With LDA, we obtain for K2SiBrI5 in I4mm, tetragonal a mean atomic volume of 34.3 Å3/atom. Calculations on Pb4S2SeTe in Pmm2, orthorhombic (at 4 GPa) with rev-vdW-DF2 yield a mean atomic volume of 26.4 Å3/atom. Calculations on HfZr in Pm-3m (at 3 GPa) with PBEsol yield a mean atomic volume of 20.9 Å3/atom. In the lab, SbK3 (Fm-3m) shows a volume of 38.29 Å³/atom (diffraction). Calculations on cubic SbK3 with PBE yield a mean atomic volume of 39.2 Å3/atom. Calculations on NbW2ReSe8 in P3m1 with PBE+D3(BJ) yield a mean atomic volume of 20.0 Å3/atom. With vdW-DF-cx, we obtain for RuMnPtNi in Pmmm, orthorhombic a mean atomic volume of 12.7 Å3/atom. Experiment gives Gd2O2Se (P-3m1) a volume of 17.81 Å³/atom (diffraction). Calculations on gadolinium oxyselenide in P-3m1, trigonal with MACE-MPA-0 (machine-learned potential) yield a mean atomic volume of 18.2 Å3/atom. When FePt (P4/mmm) is measured, the volume is 13.70 Å³/atom (diffraction). With PBE, we obtain for iron platinum in Pm-3m, cubic (remark: not the ground state) a mean atomic volume of 14.3 Å3/atom. Calculations on InGaN2 in P-4m2, tetragonal with LDA yield a mean atomic volume of 12.9 Å3/atom. Calculations on TiMo2 in Fmmm, orthorhombic with PBEsol yield a mean atomic volume of 15.4 Å3/atom. With PET-OMat-S (machine-learned potential), we obtain for SnTiC2 in R-3m (-1.2% biaxial strain in the (0001) plane) a mean atomic volume of 11.8 Å3/atom. With PW91, we obtain for IrCo3GeSi3 in R3 (at 2.5 GPa) a mean atomic volume of 11.9 Å3/atom. With PBEsol, we obtain for Fe3PtNi in P4mm, tetragonal (+1.6% uniaxial strain along [001]) a mean atomic volume of 12.1 Å3/atom. With PET-OMat-S (machine-learned potential), we obtain for MnFe6Pt in P4/mmm (-0.5% uniaxial strain along [110]) a mean atomic volume of 12.2 Å3/atom. Measurements on unstrained KCu2NbSe4 (Ama2) find a volume of 25.42 Å³/atom (diffraction). Calculations on KCu2NbSe4 in Ama2, orthorhombic (-1.6% biaxial strain in the (001) plane) with MACE-MPA-0 (machine-learned potential) yield a mean atomic volume of 26.8 Å3/atom. Calculations on In3PSb2 in I4/mmm (+0.8% uniaxial strain along [100]) with SevenNet-0 (machine-learned potential) yield a mean atomic volume of 26.7 Å3/atom.